Computed values

## RbTcF5 (P4/mmm)
HSE06+D3 results
calculated lowest direct bandgap: 3.73 eV
mass per unit volume: 3.59 g/cc

## Al3O4F (R-3, #148)
r2SCAN+rVV10 results
mass per unit volume: 3.82 g/cc
energy above the lowest-energy combination of other phases: 27 meV/atom
E_coh: 6.37 eV/atom

## ScHCl (R-3m, #166)
vdW-DF3-opt2 results
enthalpy of formation: -1.53 eV/atom

## CrMnBe4 (F-43m)
DFT (r2SCAN) results
calculated band gap: 0.00 eV

## CH3SCl3 (P-1, #2)
r2SCAN+D4 results
cell volume per atom: 16.8 Å^3/atom

## half-Heusler HfIrSb
hybrid DFT (HSE06) results
calculated lowest direct bandgap: 1.66 eV

## AgBiTeSe (R3m)
hybrid DFT (HSE06) results
enthalpy of formation: -0.25 eV/atom

## LuIn3 (Pm-3m, #221)
DFT (PBE) results
cell volume per atom: 24.5 Å^3/atom
measured: volume = 23.59 Å³/atom (diffraction)

## BaLaCo2O5 (Pmma, #51)
r2SCAN+U results
highest magnetic moment on any atom: 2.80 Bohr magnetons
saturation magnetization: 0.00 T

## CeSnF7 (P21, #4)
r2SCAN+U results
bulk modulus K: 36 GPa

## ScAsO3 (R3c, #161)
r2SCAN+D4 results
enthalpy of formation: -2.37 eV/atom

## Fe2MnSn (Cmcm, #63)
DFT (PBE) results
highest magnetic moment on any atom: 2.74 Bohr magnetons
saturation magnetization: 1.46 T
magnitude of the spin polarization at the Fermi level: 9 %
energy of the lowest non-ferromagnetic order relative to the ferromagnetic state: 47 meV per magnetic atom
measured: Fe2MnSn (P63/mmc): saturation moment per atom = 1.468 μB (polycrystal, 10 K)

## CsMnF4 (Pbam)
r2SCAN+U+rVV10 results
remark: the magnetic order is undecided
total magnetic moment per atom: 0.67 μB/atom

## MnTl2SnPo4 (I-42m, #121)
r2SCAN+rVV10 results
cell volume per atom: 33.8 Å^3/atom

## ZrSeS (P3m1, #156)
DFT (r2SCAN) results
calculated lowest direct bandgap: 1.57 eV

## Ni3RhGa4 (R3, #146)
DFT (r2SCAN) results
enthalpy of formation: -0.45 eV/atom

## ZrV2N2 (R-3m, #166)
DFT (PBE) results
bulk modulus K: 228 GPa

## RhAs3 (Im-3, #204)
DFT (PBE) results
cell volume per atom: 19.6 Å^3/atom
measured: volume = 18.86 Å³/atom (diffraction)

## Rb2TaSbO6 (P-6m2, #187)
DFT (r2SCAN) results
total magnetic moment per atom: 0.00 μB/atom

## Fe2TiGa (Fm-3m), compare: mixture
RPBE against the same mixture results
E_RPBE(compound) − E_RPBE(competing-phase mixture): -7 meV/atom

## LiV3O6 (P21/c, #14)
DFT (r2SCAN) results
total magnetic moment per atom: 0.40 μB/atom

## LuCrOSe2 (C2/m, #12)
DFT (r2SCAN) results
remark: the magnetic order is undecided
highest magnetic moment on any atom: 2.83 Bohr magnetons
saturation magnetization: 0.41 T
magnitude of the spin polarization at the Fermi level: 72 %
energy of the lowest non-ferromagnetic order relative to the ferromagnetic state: 3 meV per magnetic atom

## RbTaN2 (R-3m)
DFT (PBE) results
calculated lowest direct bandgap: 1.76 eV
measured: RbTaN2 (Pbca): band gap = 2.5 eV (powder, diffuse reflectance)

## Li2Mn3Cl2F8 (Cm, #8)
DFT (r2SCAN) results
cell volume per atom: 14.3 Å^3/atom

## TiVO4 (I41md)
DFT (PBE) results
mass per unit volume: 4.34 g/cc
energy above the lowest-energy combination of other phases: 41 meV/atom
E_coh: 6.52 eV/atom
DOS at E_F: 0.30 per eV per atom

## La4Pb3 (I-43d, #220)
DFT (PBE) results
total magnetic moment per atom: 0.00 μB/atom

## LaH(CN2) (P21/m, #11)
DFT (r2SCAN) results
mass per unit volume: 4.56 g/cc
energy above the lowest-energy combination of other phases: -9 meV/atom
E_coh: 5.58 eV/atom

## YRuO3 (Pnma)
hybrid DFT (HSE06) results
calculated lowest direct bandgap: 1.83 eV
measured: band gap = 0.07 eV (temperature dependence of resistivity)

## Ca2Pt3 (R-3m)
DFT (r2SCAN) results
cell volume per atom: 21.0 Å^3/atom

## zircon-type YAsO4
DFT (PBE) results
mass per unit volume: 4.67 g/cc
energy above the lowest-energy combination of other phases: -155 meV/atom
E_coh: 5.65 eV/atom
measured: density = 4.87 g/cm³ (chernovite)

## In2IBr (Amm2, #38)
HSEsol results
cell volume per atom: 33.5 Å^3/atom

## BaHgPb (P-3m1, #164)
DFT (r2SCAN) results
bulk modulus K: 31 GPa